Calculated properties

ordered InGa0.5Al0.5O3 (space group P-6m2), +0.8% uniaxial strain along [0001] by MACE-MPA-0+D3(BJ) (machine-learned potential) -> energy relative to the unstrained cell 0.489 meV/atom, uniaxial stress, positive in tension 1.704 GPa
B1 InN by GFN1-xTB (tight binding) -> volume 14.3 Å³ per atom [experimental value: InN (P63mc): volume 15.39 Å³/atom (diffraction)]